DFT results

Within HSE06, Nb2AuC (No. 166) ((10-10)-plane biaxial strain: +1%) is found to have a mean atomic volume of 15.0 A^3/atom.
Ti4VIr3 (I4/mmm) was studied in PET-OMat-S (machine-learned potential), where its mean atomic volume equals 14.9 A^3/atom.
AgMnAlTe3 (Cm) was studied in PET-OMat-S+D3(BJ) (machine-learned potential) (remark: not the ground state), where its mean atomic volume equals 30.0 A^3/atom.
GeSnS3Se (No. 6) was studied in rVV10, where its mean atomic volume equals 22.8 A^3/atom.
In experiments on SnS (Pnma), the volume is 24.54 Å³/atom (diffraction). Within PET-OMAD-S (machine-learned potential), alpha-tin(II) sulfide (remark: doubtful: it relaxed to a cell whose proportions differ from the given one's by over 8%) is found to have a mean atomic volume of 23.2 A^3/atom.
SiCl3 (R-3) was studied in PET-OMAD-S+D3(BJ) (machine-learned potential), where its mean atomic volume equals 27.1 A^3/atom.
Within r²SCAN, TiVMoIr (F-43m) is found to have a mean atomic volume of 14.4 A^3/atom.
ZrZn5Ga (No. 123) was studied in r2SCAN+SOC, where its mean atomic volume equals 17.0 A^3/atom.